| compound | space group | case | functional | V/N [Å³ per atom] | observed |
|---|---|---|---|---|---|
| BaSrZr2S6 | P-6m2 | at 1 gigapascals | PBEsol | 23.4 | - |
| NaLiPd6 | C2/m | under biaxial strain of -2% in the (001) plane | r2SCAN | 14.8 | - |
| Mg2NiV2O8 | Cmce | - | PBE+U | 11.4 | - |
| Bi4O3Se3 | C2 | - | PBE+D3(BJ) | 22.7 | - |
| Cs2HgS | Fm-3m | - | vdW-DF-C09 | 34.0 | - |
| Co2PtNi | Cmmm | - | EAM (force field) | 11.8 | - |
| tantalum monoarsenide (TaAs) | I41md | - | PBE | 17.6 | - |
| NiY2O4 | I4/mmm | - | r2SCAN | 12.0 | - |
| fcc iridium | Fm-3m | - | CHGNet 0.3.0 (machine-learned potential) | 14.6 | volume = 14.15 Å³/atom (diffraction) |
| InGaS2 | R3m | under biaxial strain of +1% in the (0001) plane | MACE-MPA-0+D3(BJ) (machine-learned potential) | 24.7 | - |
| Ga2TiO5 | C2/c | - | optB88-vdW | 10.5 | - |
| Cs2SnBrI5 | I4mm | under biaxial strain of -1.2% in the (001) plane | PBE+D3 | 44.9 | - |
| CaZnTi2O6 | P4/mmm | - | PBE | 11.6 | - |
| ThCr2Si2-type BaRu2As2 | I4/mmm | -0.75% biaxial strain in the (001) plane | PBE | 21.6 | - |
| dicalcium germanide (Ca2Ge) | Fm-3m | - | LDA | 29.6 | Ca2Ge (P63mc): volume = 31.39 Å³/atom (diffraction) |
| WRu | P4/mmm | - | PBEsol | 14.6 | - |
| L12 Fe3Pt | Pm-3m | - | r2SCAN | 13.3 | volume = 14.49 Å³/atom (diffraction) |
| CdHgZnSe3 | Imm2 | - | WC | 26.4 | - |
| NiZnGa4 | C2/m | under biaxial strain of -0.75% in the (001) plane | MACE-MPA-0 (machine-learned potential) | 16.8 | - |
| Cu2NbN2Br | P-6m2 | - | SevenNet-l3i5 (machine-learned potential) | 13.5 | - |
| Co2CuSn | F-43m | at 1.5 gigapascals | optB86b-vdW | 13.1 | - |
| Cd2MnS3 | Imm2 | uniaxially strained by +2.25% along [010] | PBEsol | 23.4 | - |
| baddeleyite-type hafnium(IV) oxide | - | - | SevenNet-l3i5 (machine-learned potential) | 11.7 | volume = 11.53 Å³/atom (diffraction) |
| SnGe | Pmna | under biaxial strain of +1% in the (001) plane | PET-OMAD-S (machine-learned potential) | 28.5 | - |